Calculated properties

Crystal	Symmetry	System	Method	Remark	Result	lab value
Ga₂F₃	C2/m, #12	external pressure of 4 GPa	PBEsol	doubtful	directionally averaged hole effective mass (harmonic mean) 1.892 mₑ	-
ThCuPO	P4/nmm	-2% biaxial strain in the (110) plane	r2SCAN	-	cell length a 3.888 Å; length of lattice vector c 8.140 Å; ρ 9.251 g/cc; mean nearest-neighbour distance 2.377 Å; distance from phosphorus to the closest atom in its first coordination shell 2.377 Å; longest P bond length in the first coordination shell 2.377 Å	unstrained ThCuPO (P4/nmm): a = 3.894 Å
FePdAl₂	P4/mmm, #123	keeping the FeNiAl₂ lattice	HSE06	-	calculated band-gap energy 0.00 eV	-
Ag₅SnSb	P4/mmm, #123	keeping the Pt₅SnSb lattice	optPBE-vdW	-	calculated band-gap energy 0.00 eV	-
Au₄Ag₄Ge	I4/mmm, #139	-	HSE06	-	average volume per atom 17.6 Å^3/atom	-
C11H15CuCl2N2O2	P1	-	HSE06+D3(BJ)	doubtful: the result may have an error that comes from the set-up or the analysis	conduction-band effective mass 7.29 mₑ	-
HfSn₂SiO₈	Pmmm, #47	-	PBEsol	doubtful: a label or description may not fit the structure that was computed	total energy with respect to the Immm-ordered phase 61.71 meV atom⁻¹	-
hexagonal PtSn	-	-	OFR2	-	mean density of states in a window of roughly ±0.2 eV centred on E_F 0.362 states/eV per atom; ⟨v_F⟩ 9.836 10⁵ m/s	-